Computed values

BLYP+D3 predicts that ordered Mg0.5Zn0.5S0.75Se0.25 [P3m1, #156] (ε_biax = +0.8% in the (10-10) plane) has a V/N of 22.5 Å^3/atom.
r²SCAN predicts that TiNiSi4 (titanium nickel silicide) [R-3m, #166] has a density of electronic states g(E) within roughly 0.2 eV on either side of the Fermi level of 0.312 states/eV per atom.
As measured, Cu2O (Pn-3m) has a band gap of 2.0 eV (0 K). PBEsol predicts that Cu2O [Fm-3m] has a calculated bandgap energy of 0.00 eV.
PBEsol predicts that CoNi2Si6 [I4/mmm] (at 4.5 GPa) has a lattice parameter along the a axis of 3.754 Å, a unit-cell parameter c of 15.87 Å, a crystal density of 5.122 g/cm³, an avg. NN distance r_NN of 2.284 Å, a shortest Co–neighbor distance in the first coordination shell of 2.280 Å and a d_max from Co to its first coordination shell of 2.280 Å.
In the lab, AgCl (Fm-3m) shows a band gap of 3.25 eV (4.2 K, optical absorption). GFN1-xTB (tight binding) gives silver chloride [P6_3mc, #186] a calculated bandgap energy of 2.66 eV.
PET-OMat-S (machine-learned potential) gives La2ScAlO6 (lanthanum scandium aluminum oxide) [R-3, #148] (ε_biax = -1% in the (0001) plane) a strain energy per atom of 2.721 meV/atom and a mean in-plane stress σ_∥ (positive = tensile) of -3.566 GPa.
PET-OMat-S+D3(BJ) (machine-learned potential) gives InGa2P3 (indium gallium phosphide) [P3m1, #156] a bulk elastic modulus of 74 GPa.
PBEsol predicts that lithium hexafluoromanganate(IV) [P4_2/mnm, #136] ((001) biaxial strain, ε_∥ = -2.4%, ε_⊥ = 0) has a calculated bandgap energy of 2.22 eV.